{"compound": "hexagonal C3PbSi2", "space_group": "P6_3mc", "system": "neutral point defect V_Pb, periodic cell with 36 atoms", "method": "r²SCAN", "remark": "doubtful: the moment doesn't fit the electron count, so bands are partly filled on this k-mesh", "total spin moment per cell [μ_B]": 1.12, "maximum spin magnetic moment on a single atom [μ_B]": 0.391}
{"compound": "tetragonal O6PbSi2Sr", "space_group": "P4/mmm", "method": "MACE-MPA-0 (machine-learned potential)", "c44 [GPa]": 200.8, "Γ-point frequency of the computational cell's topmost phonon branch [cm^-1]": 689.6}
{"compound": "(11-20) rhombohedral AlInSb2 surface", "space_group": "R3m", "system": "film thickness 6.8 Å", "method": "PBE0@PBE", "computed minimum direct band gap [eV]": 1.515}
{"compound": "orthorhombic diruthenium phosphide (Ru2P)", "space_group": "Pnma", "method": "PBE", "remark": "doubtful: it includes the strain energy of another functional's geometry", "E_form [eV per atom]": -0.39}
{"compound": "(1 0 0) tetragonal NbO4Ti surface", "space_group": "I-4m2", "system": "film thickness 3.9 Å", "method": "WC", "mean density of states in a window of roughly ±0.2 eV centred on E_F [states/eV per atom]": 0.415, "maximum spin magnetic moment on a single atom [μ_B]": 0.000}
{"compound": "(0 1 0) orthorhombic HfO4V surface", "space_group": "Cmmm", "system": "film thickness 13.2 Å", "method": "HSEsol", "maximum spin magnetic moment on a single atom [μ_B]": 0.821}
{"compound": "PdSe2", "space_group": "Pa-3", "method": "LDA", "V/N [Å^3/atom]": 18.9, "expt.": "PdSe2 (Pbca): volume 21.20 Å³/atom (diffraction)"}
{"compound": "tetragonal InN4Sc2Y", "space_group": "P4mm", "system": "point defect Hf_Sc (site 1 of 2), 1-in-8 replacement", "method": "PBEsol", "remark": "doubtful", "total spin moment per cell [μ_B]": 0.332, "maximum spin magnetic moment on a single atom [μ_B]": 0.037}
{"compound": "trigonal SSeSn2Te2", "space_group": "P3m1", "method": "PBE+D3(BJ)", "mean density of states in a window of roughly ±0.4 eV centred on E_F [states/eV per atom]": 0.377}
{"compound": "hexagonal AlCo", "space_group": "P-6m2", "system": "point defect Ru_Co, 1-in-18 replacement", "method": "PET-OMat-S (machine-learned potential)", "substitutional energy [eV]": -0.20}
{"compound": "rhombohedral GaHg2Pb2Pt", "space_group": "R-3m", "system": "neutral point defect V_Pb, periodic cell with 24 atoms", "method": "r²SCAN", "mean density of states in a window of roughly ±0.4 eV centred on E_F [states/eV per atom]": 0.402}
{"compound": "trigonal niobium disilicide (NbSi2)", "space_group": "P3_212", "method": "PBEsol", "mean density of states in a window of roughly ±0.4 eV centred on E_F [states/eV per atom]": 0.325}